First-principles data

compound & symmetry & system & functional & remark & result & experimental value \\
\hline
PbGe$_{6}$Se$_{3}$Te$_{4}$ & R3m, #160 & - & r2SCAN+rVV10 & - & volume 26.0 Å³/atom & - \\
rutile nickelous fluoride & P4$_{2}$/mnm, #136 & - & mTASK & - & net magnetic moment 0.00 μB/atom & - \\
L12 FePd3 & Pm-3m & - & MACE-MPA-0 (machine-learned potential) & - & volume 14.8 Å³/atom & - \\
K2UO4 & Cmmm & - & GGA-PBEsol & - & formation energy -2.67 eV/atom & K2UO4 (I4/mmm): formation enthalpy -1920 kJ/mol (298.15 K, solution calorimetry) \\
Ta4Al3 & I4/mmm & - & r²SCAN & - & volume 17.3 Å³/atom & - \\
AlMo$_{4}$GeC$_{2}$ & P-6m2, #187 & biaxially strained by -1.2% in the (10-10) plane & HSE06 & - & volume 12.9 Å³/atom & - \\
RuLa$_{2}$LiO$_{6}$ & C2/m, #12 & -3.6% equibiaxial strain in (001), other strain components zero & r²SCAN & - & largest spin moment on one atom 1.981 μB; energy relative to the unstrained cell 33.54 meV/atom; mean in-plane stress, positive in tension -13.00 GPa & unstrained RuLa2LiO6 (P21/c): ordered moment 2.2 μB (for Ru, give or take 0.2, by neutron diffraction) \\
CsReF6 & R-3m & - & r²SCAN & - & formation energy -2.58 eV/atom & - \\
Cs6BiSbS6 & R3m & - & LDA & - & volume 33.7 Å³/atom & - \\
PbGeAl2F10 & C2 & - & GGA-PBEsol & - & formation energy -2.91 eV/atom & - \\
HgMg$_{5}$S$_{4}$Se$_{2}$ & P3m1, #156 & biaxially strained by -3% in the (11-20) plane & B1WC & - & calculated band gap 2.14 eV & - \\
GaCoMoC & P-6m2, #187 & - & r²SCAN & - & volume 11.8 Å³/atom & - \\
C$_{3}$H$_{5}$AuClN & P2$_{1}$/m, #11 & at a pressure of 4 GPa & MACE-MPA-0+D3(BJ) (machine-learned potential) & - & volume 10.7 Å³/atom & - \\
RhPrSi & P4/nmm, #129 & - & PET-OMat-S (machine-learned potential) & - & lowest optical phonon at the zone centre (negative if imaginary) 102.6 cm⁻¹ & - \\
TaZrScO$_{6}$ & P4$_{2}$nm, #102 & under +0.75% shear between [001] and [110] & DD-RSH-CAM & - & calculated band gap 5.85 eV & - \\
Co2PdNi6 & C2/m & - & HSE06 & doubtful: the cell isn't fully relaxed & net magnetic moment 1.06 μB/atom & - \\